{"formula": "ZnSnN2", "sg": "P-6m2", "xc": "optB86b-vdW", "formation energy [eV per atom]": 0.6}
{"formula": "La2TiAlSe6", "sg": "#123", "xc": "MACE-MPA-0 (machine-learned potential)", "formation energy [eV per atom]": -1.2}
{"formula": "TiRuCN", "sg": "#160", "xc": "GGA-PBE", "formation energy [eV per atom]": -0.4}
{"formula": "γ-InSe", "xc": "PET-OMAD-S+D3(BJ) (machine-learned potential)", "formation energy [eV per atom]": -0.4, "measured": "formation enthalpy = -118 kJ/mol (powder, 298 K, standard enthalpy from Barin's thermochemical tables)"}
{"formula": "ZrSnS4", "sg": "P3m1", "xc": "GGA-PBE", "remark": "doubtful: it includes the strain energy of another functional's geometry", "formation energy [eV per atom]": -1.0}
{"formula": "V3CrO8", "sg": "Cmmm", "xc": "revPBE", "remark": "doubtful: it includes the strain energy of another functional's geometry", "formation energy [eV per atom]": -2.2}
{"formula": "LaYPt4Si4", "sg": "#65", "xc": "r²SCAN", "formation energy [eV per atom]": -1.1}
{"formula": "CaMg2Pb", "sg": "#123", "xc": "PET-MAD-S 1.6 (machine-learned potential)", "formation energy [eV per atom]": -0.1}
{"formula": "ordered NiGe0.25Si0.75", "sg": "#6", "xc": "r2SCAN+rVV10", "remark": "doubtful: it includes the strain energy of another functional's geometry", "formation energy [eV per atom]": -0.4}
{"formula": "ordered Mg0.75Zn0.25S", "sg": "#65", "xc": "SevenNet-0 (machine-learned potential)", "formation energy [eV per atom]": -1.2}
{"formula": "RuCo", "sg": "#65", "xc": "LDA", "remark": "doubtful", "formation energy [eV per atom]": 0.4}
{"formula": "In3Al4P4As3", "sg": "#160", "xc": "GGA-PBE", "formation energy [eV per atom]": -0.4}